formula; symmetry; case; method; remark; result; measured
Zn2GeO4; Cmmm; on the lattice of Zn2SnO4; DFT-HSE06; -; calculated minimum direct band gap 2.299 eV; unstrained Zn2GeO4 (R-3): band gap = 4.68 eV
zinc sulfide (ZnS); #186; -; SevenNet-0 (machine-learned potential); -; volume per atom 20 Å3/atom; ZnS (10-layer polytype, P63mc): volume = 19.76 Å³/atom (diffraction)
AgCuB₂S₂Se₂; #5; -; DFT-r2SCAN; doubtful: two programs disagree under PBEsol; effective mass of electrons 0.52 mₑ; -
chalcopyrite TlCuTe₂; -; at the lattice parameters of CuInTe₂; DFT-PBEsol; -; average DOS within approximately ±0.2 eV of the Fermi level 0.105 states/eV per atom; -
ordered ZnS₀.₈Se₀.₂; #160; -; DFT-PBEsol; -; "elastic stiffness c13 44.72 GPa; elastic stiffness c33 138.3 GPa; elastic stiffness c44 28.88 GPa; Voigt-Reuss-Hill Poisson ratio ν_VRH 0.308; longitudinal sound speed in the polycrystalline material 5.181 km s⁻¹; polycrystalline transverse sound velocity 2.731 km s⁻¹"; -
calcium magnesium potassium iodide (CaMgK₂I₆); #6; -; DFT (LDA); -; effective mass of electrons 0.34 mₑ; -
barium strontium bismuth oxide (Ba₂Sr₂Bi₂O); #139; -; DFT-PBEsol; -; calculated Eg 0.6 eV; -
β-cristobalite-type GeO₂; #122; +3% (001) biaxial strain, out-of-plane dimension fixed; GW (G0W0 from r2SCAN); -; calculated minimum direct band gap 7.043 eV; unstrained GeO2 (rutile, P42/mnm): band gap = 4.68 eV
CaIn2O4; Cmcm; -; G0W0+BSE; -; n(589 nm) with excitonic effects 2.151; -
La2GaAl2Ge; P-6m2; -; PET-OMat-S (machine-learned potential); -; lowest ω_opt(Γ) (< 0 if imaginary) 53.45 1/cm; -
manganese gold nitride (Mn₃AuN); #221; -; r2SCAN+SOC; not the ground state; net magnetic moment μ 2.2 μB per atom; -
manganese iron silicide (MnFe₂Si); #225; +1.6% (110) biaxial strain, out-of-plane dimension fixed; DFT-PBEsol; -; net magnetic moment μ 0.8 μB per atom; unstrained MnFe2Si (Fm-3m): saturation moment per atom = 0.4625 μB (2 K, spontaneous magnetization)